With PET-OMat-S (machine-learned potential), we obtain for Al3 Fe1 Ti1 Zr1 [R3m] a volume of 16.0 Å³/atom.
Calculations on N2 Ta1 Zn1 [P4/mmm] with r²SCAN yield a density of states within about 0.2 eV of the Fermi level of 0.196 states/eV per atom, a mean Fermi velocity of 8.394 10⁵ m/s, a Drude plasma energy (mean over directions) of 6.314 eV, a Drude plasma energy (in the basal plane) of 6.715 eV, a Drude plasma energy (along c) of 5.426 eV and a resistivity times mean free path, ρλ (mean over directions) of 11.44 10⁻¹⁶ Ω m².
Calculations on As1 In4 P2 Sb1 [P3m1] (at 2 GPa) with r²SCAN yield a volume of 27.8 Å³/atom.
Calculations on Au1 O1 Se1 Y1 [Cmme] with GGA-PBEsol (remark: doubtful) yield a hole mass (harmonic mean over directions) of 0.265 m_e.
With r²SCAN, we obtain for Ba3 O7 Sc2 [I4/mmm] a lattice constant a of 4.172 Å, a lattice constant c of 21.66 Å, a density of 5.406 g/cm³ and a mean distance to the nearest neighbour of 2.257 Å.
Calculations on Al1 Li1 Mo1 Os1 [F-43m] with PBEsol+DMFT yield a largest lasting moment of a d shell in the paramagnet of 0.000 μB, a largest instantaneous moment of a d shell of 1.746 μB and a mass enhancement of the quasiparticles of 1.059.
Calculations on Ba1 S3 [Aea2] with PBEsol+D3(BJ) yield a theoretical smallest direct gap of 0.870 eV. In the lab, Ba1 S3 (P-421m) shows an optical gap of 2.6 eV (give or take 0.1, at room temperature, from a Tauc plot of transmittance, on a polycrystalline film).
With PET-OMat-S+D3(BJ) (machine-learned potential), we obtain for As1 Cs1 Zn1 [P-6m2] an elastic constant C44 of 11.99 GPa, a Poisson's ratio (Hill average) of 0.249, a longitudinal speed of sound in a polycrystal of 3.394 km/s, a transverse speed of sound in a polycrystal of 1.961 km/s and an elastic Debye temperature of 207.5 K.
With HSEsol, we obtain for Au1 Os2 Sc3 [P4/mmm] a volume of 16.8 Å³/atom.
With LDA, we obtain for CsRbCa2AsSb [P4mm] (remark: without LO-TO splitting) a top optical phonon of 218 cm-1.
With DD-r²SCANH, we obtain for tetragonal AgGaS2 (-0.75% uniaxial strain along [001]) a theoretical smallest direct gap of 2.640 eV. As measured, unstrained AgGaS2 (I-42d) has a band gap of 2.62 eV (298 K).
Calculations on Ru1 V4 W1 [Cmmm] (-3% biaxial strain in the (001) plane, other dimensions held) with PET-MAD-S 1.6 (machine-learned potential) (remark: without LO-TO splitting) yield a top optical phonon of 349 cm-1.
With r²SCAN, we obtain for BaH2CdO2Cl2 [P3m1] (remark: without LO-TO splitting) a top optical phonon of 3756 cm-1.
Calculations on Cs1 Rb1 Te2 [Pmc21] with LDA (remark: doubtful: it relaxed to a cell whose proportions differ from the given one's by over 8%) yield a mean electron mass of 0.49 m_e.
With EAM (force field), we obtain for Ti3CuAl2 [P3m1] a bulk modulus of 81 GPa.
With PET-OMAD-S (machine-learned potential), we obtain for Mg1 S1 Se1 Te2 Zn3 [Pmm2] a shear modulus (Hill average) of 21.52 GPa, a Young's modulus (Hill average) of 56.68 GPa, a highest zone-centre vibration of the computed cell of 291.0 cm⁻¹, an energy of mixing from MgZn3SSe3 and MgZn3STe3 in the Pmm2 structure of 5.783 meV/atom, a Poisson's ratio (Hill average) of 0.317 and a longitudinal speed of sound in a polycrystal of 4.082 km/s.
With PET-OMAD-S+D3(BJ) (machine-learned potential), we obtain for Al1 O4 W1 [C2/m] a lowest optical phonon at the zone centre (negative if imaginary) of 164.2 cm⁻¹.
Calculations on Heusler Co2MnGa [Fm-3m] (-0.8% uniaxial strain along [110]) with r²SCAN yield a net moment of 1.09 μB/atom. In experiments on unstrained Co2MnGa (L21 full Heusler, Fm-3m), the saturation moment per atom is 1 μB (single crystal, SQUID magnetometry).
With HSE06, we obtain for Mg1 S3 Te3 Zn5 [P3m1] a theoretical smallest direct gap of 1.159 eV.
With HSE06, we obtain for Au1 In1 Se2 [R-3m] a volume of 27.7 Å³/atom.
Calculations on F6 Fe1 V1 [R-3] (+1% biaxial strain in the (0001) plane) with optB88-vdW yield a density of states within about 0.2 eV of the Fermi level of 0.597 states/eV per atom, a spin polarisation near the Fermi level of -100 % and a largest spin moment on one atom of 3.852 μB.
Calculations on In2 Mg1 Se4 [I-42m] with GGA-PBEsol yield an energy of formation of -0.71 eV/atom.
Calculations on Ba2 Se1 Sr2 Te7 Ti2 [P1] with r²SCAN yield a volume of 36.7 Å³/atom.
With HSE06, we obtain for L12 Mn3Ge (+2% biaxial strain in the (001) plane, other dimensions held) (remark: doubtful) a lowest optical phonon at the zone centre (negative if imaginary) of 139.7 cm⁻¹.
With r²SCAN, we obtain for LaAuS3 [P21/m] a mean electron mass of 0.58 m_e.
Calculations on Ag1 Au1 La4 Mg6 [Fmm2] with PBEsol+D3(BJ) (remark: doubtful: it includes the strain energy of another functional's geometry) yield an energy of formation of -0.15 eV/atom.
With GGA-PBEsol, we obtain for pyrite-type SnN2 a volume of 11.0 Å³/atom.
With r²SCAN, we obtain for Sc2CuAgSe4 [Cm] (at 3 GPa) a longest distance from Se to its first shell of neighbours of 2.786 Å and a change in volume of -4.897 %.
With GGA-PBEsol, we obtain for Fe1 Ir1 Ti1 Zn1 [F-43m] an energy of formation of -0.42 eV/atom.
With r²SCAN+rVV10, we obtain for Nb1 S1 [Pm-3m] a volume of 18.8 Å³/atom. When Nb1 S1 (P-6m2) is measured, the volume is 15.55 Å³/atom (diffraction).
Calculations on Au2LiZn4 [R-3m] with GGA-PBEsol yield a lowest optical phonon at the zone centre (negative if imaginary) of 42.37 cm⁻¹, a resistivity from phonons at 300 K (in the basal plane) of 7.237 μΩ cm, a resistivity from phonons at 300 K (along c) of 17.09 μΩ cm, an electron-phonon coupling constant λ of 0.459 and an electrons' mean free path at 300 K of 12.36 nm.
Calculations on MgZn3S4 [P-4m2] with HSE06 yield a theoretical band gap of 3.59 eV. When Zn0.75Mg0.25S (alloy, P63mc) is measured, the band gap is 3.95 eV (film, 300 K, optical transmission).